Calculated properties

Within PET-OMAD-S (machine-learned potential), InCdPSe (R3m) is found to have a mean atomic volume of 26.7 Å^3/atom.

Within SG4, CoIrTiGe (I-4m2) (uniaxial strain ε = +2% along [001]) is found to have a lowest ω_opt(Γ) (< 0 if imaginary) of 121.5 1/cm.

As measured, ZrBaO3 (Pm-3m) has a smallest direct gap of 4.86 eV (cubic perovskite, UV-visible transmittance). Within HSEsol+SOC, cubic ZrBaO3 is found to have a calculated direct band gap of 4.820 eV.

Within HISS, Y2ZrN3 (I4/mmm) is found to have a mean density of states in a window of roughly ±0.2 eV centred on E_F of 0.156 states/eV per atom.

Within DFT-LDA, NbNaCs2Se4 (I-42m) is found to have a mean atomic volume of 31.8 Å^3/atom.

Within r2SCAN meta-GGA, Lu3LaSe4F4 (Imm2) is found to have a mean atomic volume of 18.4 Å^3/atom.

ZnCa2O3 (Pnma) was studied in r2SCAN+D3(BJ)-ATM (remark: doubtful), where its m_h* (harmonic average over directions) equals 3.858 mₑ.

As measured, unstrained SrCl2 (Fm-3m) has a band gap of 7.5 eV. Within HSE06@PBE, fluorite-type SrCl2 (Fm-3m) (-1.5% biaxial strain in the (001) plane) is found to have a calculated band gap of 6.69 eV.

CrB-type YGe (Cmcm) was studied in MS0, where its mean atomic volume equals 22.5 Å^3/atom.

Within r2SCAN meta-GGA, W3HfB4 (Pmm2) is found to have a mean atomic volume of 10.9 Å^3/atom.

KInCl3 (R3) (-1% biaxial strain in the (0001) plane) was studied in GLLB-SC, where its calculated band gap equals 3.44 eV.

Within r2SCAN meta-GGA, RuNbSi (P-6m2) (at the lattice parameters of NbRuGe) is found to have a mean density of states in a window of roughly ±0.2 eV centred on E_F of 0.516 states/eV per atom and a mean magnitude of the group velocity on the Fermi surface of 5.485 10⁵ m/s.

In2TaAlB8 (P6/mmm) was studied in GGA-PBEsol, where its lowest ω_opt(Γ) (< 0 if imaginary) equals -57.34 1/cm.

Al2In2PAs3 (Pmm2) was studied in HSE06 hybrid DFT, where its ΔE_f equals -0.49 eV/atom.

Experimentally, unstrained SnZnCu2Se4 (I-4) has a = 5.702, c = 11.352 Å (powder). Experimentally, unstrained SnZnCu2Se4 (tetragonal, I-4) has a density of 5.68 g/cm³. kesterite SnZnCu2Se4 (I-4) (uniaxial strain ε = -3% along [001]) was studied in r2SCAN meta-GGA, where its a equals 5.765 angstrom, its c lattice constant equals 11.04 angstrom, its density equals 5.673 g/cm3, its average nearest-neighbor distance equals 2.435 angstrom, its distance from selenium to the closest atom in its first coordination shell equals 2.407 angstrom and its d_max from Se to its first coordination shell equals 2.580 angstrom.

Within TM, AuPt5 (P4/mmm) (under 15 GPa pressure) is found to have a mean density of states in a window of roughly ±0.2 eV centred on E_F of 1.373 states/eV per atom.

GaInCu2S4 (I-42m) was studied in PET-OMat-S (machine-learned potential), where its bulk modulus B equals 70 GPa.

Ni2PtTi (Cmcm) was studied in SevenNet-0 (machine-learned potential), where its mean atomic volume equals 12.9 Å^3/atom.

Within BEEF-vdW, Sn4GeSi3 (R3m) is found to have a mean atomic volume of 28.9 Å^3/atom.

LaRu2GeSi (I4mm) was studied in r2SCAN+rVV10, where its ΔE_f equals -0.85 eV/atom.

Within r2SCAN meta-GGA, NbTaSc2O8 (P2) (remark: without LO-TO splitting) is found to have a highest optical phonon frequency at Γ of 827 1/cm.

SiSn (P-6m2) (under 1 GPa pressure) was studied in HSE06 hybrid DFT, where its volume change equals -1.489 %.

Within PET-MAD-S 1.6 (machine-learned potential), ZnAg2SiO4 (Pc) is found to have a lowest ω_opt(Γ) (< 0 if imaginary) of 43.22 1/cm.

Cs3TeO4Cl (P-43m) was studied in r2SCAN meta-GGA (remark: doubtful), where its m_h* (harmonic average over directions) equals 4.320 mₑ.

PbSn2ZnS4 (Cm) (+3% biaxial strain in the (100) plane) was studied in GGA-PBEsol (remark: doubtful), where its one-third of the trace of the high-frequency dielectric tensor equals 11.86 and its polarization-averaged long-wavelength refractive index equals 3.444.

ZnCaPH (R-3m) was studied in GGA-PBEsol, where its ΔE_f equals -0.74 eV/atom.

Within N12, Ba2Cu3S5 (Cmmm) (+3% biaxial strain in the (001) plane) is found to have a mean atomic volume of 24.2 Å^3/atom.

AlAgY (P-62m) was studied in SevenNet-0 (machine-learned potential), where its ΔE_f equals -0.44 eV/atom.

Within SevenNet-0 (machine-learned potential), Ru2Ni4Al3Ge3 (I4/mmm) is found to have a mean atomic volume of 12.9 Å^3/atom.

Within HSE06+D3(BJ), ThOHBr (R-3m) (at the lattice parameters of ThOHCl) is found to have a calculated direct band gap of 4.882 eV.

Ru2V (Immm) (at the lattice parameters of VNi2) was studied in HISS, where its lowest ω_opt(Γ) (< 0 if imaginary) equals 133.2 1/cm.

BiAuOTe (Cmme) (under 1.5 GPa pressure) was studied in GGA-PBEsol, where its mean density of states in a window of roughly ±0.2 eV centred on E_F equals 0.024 states/eV per atom.